Computed values

Within r2SCAN+D3(BJ)-ATM, SnSiO4 (space group F-43m) is found to have a bulk elastic modulus of 118 GPa.
Within MACE-MPA-0 (machine-learned potential), cubic double perovskite MgO6Sr2Te is found to have a V/N of 12.9 Å³ per atom.
Within DFT (PBE), WReO6 (space group P4/mmm) (remark: doubtful) is found to have a formation energy per atom of -1.87 eV atom⁻¹.
Mo2S8TaTi (space group #156) was studied in r2SCAN+rVV10, where its density of states within about 0.4 eV of the Fermi energy equals 0.263 states/eV per atom.
Within MS2, LaMgO4Y (space group #107) (pressure: 6 GPa) is found to have a V/N of 12.2 Å³ per atom.
Within PW91, cubic PbTiO3 (space group Pm-3m) is found to have a V/N of 12.5 Å³ per atom. When PbTiO3 (P4mm) is measured, the volume is 12.63 Å³/atom (diffraction).
w-indium mononitride was studied in PBE+D3(BJ), where its V/N equals 16.0 Å³ per atom. In experiments on InN (P63mc), the volume is 15.39 Å³/atom (diffraction).
Within MS2, Co4Fe5Pt (space group #123) is found to have a density of states within about 0.2 eV of the Fermi energy of 0.548 states/eV per atom, a spin polarisation of the electronic states near the Fermi level of -50.35 % and a largest single-site spin moment (m_max) of 3.005 μ_B.